## TiHfCN [I-4m2], neutral C vacancy (next to 2 Hf and 4 Ti), 32-atom cell, from the pure elements
r2SCAN results
formation enthalpy: 1.43 eV

## Ca$_{4}$F$_{6}$BrCl [Pm]
PBEsol results
Hill-averaged shear modulus G$_{H}$: 20.59 GPa
Hill-averaged Young's modulus: 53.40 GPa
largest normal-mode wavenumber at the simulation cell's Brillouin-zone center: 377.9 cm-1
enthalpy of mixing ΔH$_{mix}$ from the R3m end members Ca$_{2}$F$_{3}$Cl and Ca$_{2}$F$_{3}$Br: 2.010 meV per atom

## CsOs2O6 [I41/amd], H substituting for O, 1 in 24
r2SCAN results
substitution energy E$_{sub}$: 2.34 eV

## PdNiGe [P4/nmm]
r2SCAN results
mean atomic volume: 13.5 Å3/atom

## Pd$_{3}$PtGeSi$_{3}$ [Pm]
PBE results
remark: doubtful: it includes the strain energy of another functional's geometry
enthalpy of mixing ΔH$_{mix}$ from the Pm end members Pt$_{4}$GeSi$_{3}$ and Pd$_{4}$GeSi$_{3}$: -7.736 meV per atom

## (001) C11b NbSi$_{2}$ surface, 16.4 Å film
PBE results
vacuum work function: 4.19 eV
experiment: NbSi2 (P6222): work function = 4.2 eV

## SnBeS$_{2}$ [Cm]
PET-OMAD-S+D3(BJ) (machine-learned potential) results
mean atomic volume: 18.1 Å3/atom

## YInSc4Al4N10 [P-1]
WC results
calculated electronic band gap: 0.96 eV

## YPtCu4 [F-43m], neutral Y vacancy, 24-atom cell
LDA results
DOS within ~0.4 eV of E$_{F}$: 0.415 states/eV per atom

## NaI [Fm-3m], (110) surface, 11.3 Å film
PBE+D3(BJ) results
IP: 5.53 eV
experiment: NaI (Fm-3m): ionisation energy = 7.3 eV (photoemission threshold)

## (11-20) Y$_{2}$ScAlO$_{6}$ surface [R-3], 5.5 Å film
MACE-MPA-0 (machine-learned potential) results
γ$_{surf}$: 0.92 J m-2

## zincblende GaP [F-43m]
PBEsol results
mean atomic volume: 20.6 Å3/atom
experiment: volume = 20.24 Å³/atom (diffraction)

## (110) KNaSe surface [F-43m], 10.3 Å film
r2SCAN results
EA: 1.54 eV

## AlGaO$_{3}$ [R-3]
PBEsol results
mean clamped-ion dielectric constant: 3.772
isotropically averaged refractive index n(λ → ∞): 1.942
signed birefringence (n$_{ε}$ − n$_{ω}$): -0.013

## La$_{3}$Si$_{2}$ [P4/mbm], La-site Lu (4-fold site), 1 in 18
PBE results
DOS within ~0.4 eV of E$_{F}$: 0.986 states/eV per atom

## CoNi$_{3}$Si$_{8}$ [Pmmm], neutral Ni self-interstitial, 24-atom cell
PBEsol results
DOS within ~0.4 eV of E$_{F}$: 0.240 states/eV per atom